First-principles data

orthorhombic ZnAs, 8 GPa / mBJ / calculated bandgap: 0.95 eV [lab value: ZnAs (Pbca) at ambient pressure: band gap = 0.9 eV (diffuse reflectance)]
monoclinic ordered InP₀.₆As₀.₂Sb₀.₂ (Cm, No. 8), +2.25% biaxial strain parallel to (001) / PBEsol / cell volume per atom: 28.2 A^3/atom
Ca2HgO3 (R-3m) / PBEsol (remark: doubtful: two programs disagree under PBEsol) / conduction-band effective mass: 0.72 m₀
trigonal ScTlGeCl₆ (P312, No. 149) / r2SCAN (remark: doubtful) / conduction-band effective mass: 3.79 m₀
orthorhombic MoSiB₄ (Immm, No. 71) / PBEsol (remark: without LO-TO splitting) / ω_max(Γ): 935 cm-1
tetragonal Mo₂Ge (I4/mmm, No. 139) / LDA / calculated bandgap: 0.00 eV
trigonal MgSc₂GeO₆ (P3̄m1, No. 164) / PBEsol (remark: without LO-TO splitting) / ω_max(Γ): 773 cm-1
trigonal Ca₂PH (P3̄m1, No. 164) / SCAN+rVV10 / ΔEf: -0.81 eV/atom